Calculated properties

ScV2Ge (P42/n) by r2SCAN meta-GGA → atomic volume 17 Å3/atom
Ni3Pd13Te2 (P321) by r2SCAN meta-GGA → formation energy per atom -0.1 eV per atom
tetragonal Cu5SSi2 (P42/m, No. 84) by r2SCAN meta-GGA → atomic volume 14 Å3/atom
orthorhombic Cu3InZn3 (Pmmm, No. 47) by r2SCAN meta-GGA → crystallographic density D_x 8.22 g/cm^3, ΔE vs. competing phases 26 meV per atom, E_coh 2.72 eV per atom, DOS at E_F 0.25 per eV per atom
Sc4Ge4NO2F27 (P1) by r2SCAN+rVV10 → formation energy per atom -3.1 eV per atom
monoclinic CaFeNiO6Sm (Pc, No. 7) by HSE06 hybrid DFT (remark: 4f levels left out) → computed direct band gap 1.62 eV
tetragonal Nb5Si2 (P4/mbm, No. 127) by r2SCAN meta-GGA → net spin moment 0.0 Bohr magnetons per atom
orthorhombic AlGdO3 by HSE06 hybrid DFT → computed direct band gap 6.83 eV [observed: optical gap = 7.08 eV (host exciton energy)]